rock-salt BaSe: calculated and measured properties

Volume. Measurements give 35.94 Å³/atom (diffraction). Calculations give 36.51 Å³/atom with HSE06, 36.83 Å³/atom with SevenNet-0 (machine-learned potential), 36.52 Å³/atom with PBE0, 37.02 Å³/atom with PBE, 37.38 Å³/atom with PET-OMat-S (machine-learned potential), 37.83 Å³/atom with LAK, 38.17 Å³/atom with B3LYP, 34.21 Å³/atom with LDA, 35.14 Å³/atom with PBEsol, 36.55 Å³/atom with r2SCAN0, 36.11 Å³/atom with r2SCAN+D3, 35.94 Å³/atom with MACE-MPA-0+D3(BJ) (machine-learned potential), 35.37 Å³/atom with vdW-DF-cx and 35.49 Å³/atom with revPBE+D3.

Melting point. Experiment gives 2053 K and 1830 °C, or 2103 K. Calculations give 2295 K with r2SCAN and 2073 K with PBEsol.

Lattice constant a. In the lab it is 6.6 Å and 6.593 Å (NaCl type, 298 K). Calculations give 6.565 Å with vdW-DF-cx, 6.622 Å with r2SCAN-L, 6.658 Å with PBE, 6.632 Å with revTPSS, 6.482 Å with LDA, 6.627 Å with r2SCAN+D4, 6.637 Å with SCAN, 6.702 Å with BEEF-vdW, 6.647 Å with r2SCAN, 6.635 Å with HSE06, 6.636 Å with PBE0, 6.724 Å with revPBE, 6.789 Å with vdW-DF2 and 6.557 Å with PBEsol.

Bulk modulus. Measurements give 43.4 GPa and 36 GPa (NaCl type, mean cation polyhedral modulus, equals crystal's by symmetry). Calculations give 39.3 GPa with optB88-vdW, 38.4 GPa with PBEsol, Reuss's bound at 300 K, on the crystal relaxed again in that, 39.1 GPa with r2SCANh, 42.8 GPa with HSE06+D3, 38.3 GPa with PBE0, 44.4 GPa with LDA, 40.47 GPa with SevenNet-0 (machine-learned potential), 38.1 GPa with HSE06, 31.8 GPa with RPBE, 38 GPa with revPBE+D3, 35.98 GPa with PBE, 34.2 GPa with BEEF-vdW, 39.7 GPa with r2SCAN0 and 40.36 GPa with PBEsol.

Density. Experiment gives 5.02 g/cm³ (cubic, 298 K) and 4.937 g/cm³. Calculations give 4.98 g/cm³ with r2SCAN+rVV10, 4.987 g/cm³ with derived from the RPA on the volume (on r2SCAN's orbitals), 4.9 g/cm³ with r2SCANh, 5.192 g/cm³ with LDA, 5.094 g/cm³ with PBEsol, 4.91 g/cm³ with HSE06, 4.868 g/cm³ with PBE, 4.89 g/cm³ with r2SCAN and 5.08 g/cm³ with HSEsol.

LO phonon. Measurements give 156 cm⁻¹. Calculations give 159 cm⁻¹ with RPBE, 172 cm⁻¹ with PBE0, 175 cm⁻¹ with HSEsol, 173 cm⁻¹ with r2SCANh, 175 cm⁻¹ with r2SCAN+D3, 176 cm⁻¹ with r2SCAN0, 172 cm⁻¹ with LDA, 172 cm⁻¹ with r2SCAN, 171 cm⁻¹ with HSE06, 181 cm⁻¹ with HSE06+D3, 169 cm⁻¹ with PBEsol, 161 cm⁻¹ with revPBE, 164 cm⁻¹ with PBE and 175 cm⁻¹ with r2SCAN+rVV10.